We ran HSE12s on a substitutional chromium impurity at the germanium site (Cr_Ge) in Zr5Ge3 (P63/mcm, #193) (16.7% Cr) and found that its electronic density of states near the Fermi level (within about 0.4 eV) is 0.491 states/eV per atom.

When Ge substituting for N in CuH6N2Br (C2/c) (1 in 12) is calculated with DFT-LDA (remark: doubtful: the moment doesn't fit the electron count, so bands are partly filled on this k-mesh), the net μ_spin per cell is 0.539 μB and the maximum local spin moment is 0.104 μB.

When a neutral Ti-on-Al antisite (8-fold site) in TiCo2Al3 (P4/mmm) (24-atom cell, from the pure elements) is calculated with HSE06 hybrid DFT (remark: doubtful: it includes the strain energy of another functional's geometry), the formation energy is 0.1 eV.

We ran HSE06 hybrid DFT on the (100) surface of Ta3As (I-4) (12.9 Å film) and found that its electronic density of states near the Fermi level (within about 0.2 eV) is 0.456 states/eV per atom.

When a neutral Y-on-Al antisite in Y3Ag2Al (P-3m1) (36-atom cell) is calculated with HSE06 hybrid DFT, the electronic density of states near the Fermi level (within about 0.4 eV) is 0.635 states/eV per atom.

We ran r2SCAN meta-GGA on N substituting for S (site 2 of 3) in KCeSiS4 (P21/m) (12.5% N) and found that its net μ_spin per cell is 1 μB and its maximum local spin moment is 0.888 μB.

We ran DFT (PBEsol) on MnV4PtC2 (Immm) and found that its formation energy is -0.5 eV per atom.

As measured, GeS (Pnma) has an electron affinity of 4.11 eV (photoemission ionisation energy minus band gap). We ran PBEsol+SOC on the (11-20) surface of GeS (R3m) (11.3 Å film) and found that its electron affinity (EA) is 4.1 eV.